tetragonal PbZnSSe (space group P4/mmm, #123) | PET-OMat-S (machine-learned potential) (remark: without LO-TO splitting) | highest-frequency Γ mode without LO–TO splitting: 165 cm^-1
B3 AlAs, biaxial ε_∥ = -2%, (001) plane | LAK (remark: without LO-TO splitting) | highest-frequency Γ mode without LO–TO splitting: 374 cm^-1 [expt.: unstrained AlAs (zinc blende, F-43m): highest zone-centre phonon 363 cm⁻¹ (Raman)]
hexagonal Er (space group P6₃/mmc, #194) | MACE-MPA-0 (machine-learned potential) (remark: not the ground state; without LO-TO splitting) | highest-frequency Γ mode without LO–TO splitting: 68 cm^-1
GeSiO4 (space group I-4m2) | DFT-PBEsol (remark: without LO-TO splitting) | highest-frequency Γ mode without LO–TO splitting: 863 cm^-1
SnSiP2 (space group P3m1) | DFT-PBE (remark: without LO-TO splitting) | highest-frequency Γ mode without LO–TO splitting: 502 cm^-1
tetragonal ordered Ta₀.₅Nb₀.₅ (space group P4/nmm, #129) | MACE-MPA-0 (machine-learned potential) (remark: without LO-TO splitting) | highest-frequency Γ mode without LO–TO splitting: 205 cm^-1
rock-salt TaC | PET-MAD-S 1.6 (machine-learned potential) (remark: without LO-TO splitting) | highest-frequency Γ mode without LO–TO splitting: 513 cm^-1
rock-salt LaAs | DFT-PBE (remark: without LO-TO splitting) | highest-frequency Γ mode without LO–TO splitting: 121 cm^-1
TaW2Mo (space group P2/m) | DFT-r2SCAN (remark: without LO-TO splitting) | highest-frequency Γ mode without LO–TO splitting: 244 cm^-1
NaZnAs (space group P4/nmm), +0.75% biaxial strain in the (001) plane | DFT-PBE (remark: without LO-TO splitting) | highest-frequency Γ mode without LO–TO splitting: 215 cm^-1
cubic ordered Si₀.₁₂₅Ge₀.₈₇₅ (space group P4̄3m, #215) | SevenNet-l3i5 (machine-learned potential) (remark: without LO-TO splitting) | highest-frequency Γ mode without LO–TO splitting: 331 cm^-1
tetragonal KScSn₂O₆ (space group P4/mmm, #123) | MACE-MPA-0+D3(BJ) (machine-learned potential) (remark: without LO-TO splitting) | highest-frequency Γ mode without LO–TO splitting: 809 cm^-1
Ti4CrAlN2 (space group P-6m2) | MACE-MPA-0 (machine-learned potential) (remark: without LO-TO splitting) | highest-frequency Γ mode without LO–TO splitting: 504 cm^-1
hexagonal TiPBr (space group P6̄m2, #187), biaxial ε_∥ = +1.5%, (0001) plane | rVV10 (remark: without LO-TO splitting) | highest-frequency Γ mode without LO–TO splitting: 412 cm^-1
tetragonal K₃Cl₂Br (space group I4/mmm, #139) | PBE+D3(BJ) (remark: without LO-TO splitting) | highest-frequency Γ mode without LO–TO splitting: 150 cm^-1
tetragonal SiHfCN (space group P4/mmm, #123) | MACE-MPA-0 (machine-learned potential) (remark: without LO-TO splitting) | highest-frequency Γ mode without LO–TO splitting: 569 cm^-1
NbMoS4 (space group P-6m2) | r²SCAN+rVV10 (remark: without LO-TO splitting) | highest-frequency Γ mode without LO–TO splitting: 450 cm^-1
trigonal HgZnSeTe (space group P3m1, #156) | MACE-MPA-0 (machine-learned potential) (remark: without LO-TO splitting) | highest-frequency Γ mode without LO–TO splitting: 158 cm^-1
trigonal ordered Mg₀.₅Zn₀.₅O (space group P3m1, #156), under 5 GPa pressure | DFT-r2SCAN (remark: without LO-TO splitting) | highest-frequency Γ mode without LO–TO splitting: 574 cm^-1
LuTaO4 (space group I-4m2) | MACE-MPA-0 (machine-learned potential) (remark: without LO-TO splitting) | highest-frequency Γ mode without LO–TO splitting: 670 cm^-1
α-SnO (space group P4/nmm, #129), biaxial ε_∥ = +1%, (001) plane | rVV10 (remark: without LO-TO splitting) | highest-frequency Γ mode without LO–TO splitting: 412 cm^-1
CoAl2 (space group P-3m1) | DFT (LDA) (remark: without LO-TO splitting) | highest-frequency Γ mode without LO–TO splitting: 356 cm^-1
monoclinic TaMoCo₃Ni₃ (space group Pm, #6) | PET-OMat-S (machine-learned potential) (remark: without LO-TO splitting) | highest-frequency Γ mode without LO–TO splitting: 278 cm^-1
tetragonal MgScSe₂I (space group I4̄m2, #119) | DFT-PBEsol (remark: without LO-TO splitting) | highest-frequency Γ mode without LO–TO splitting: 295 cm^-1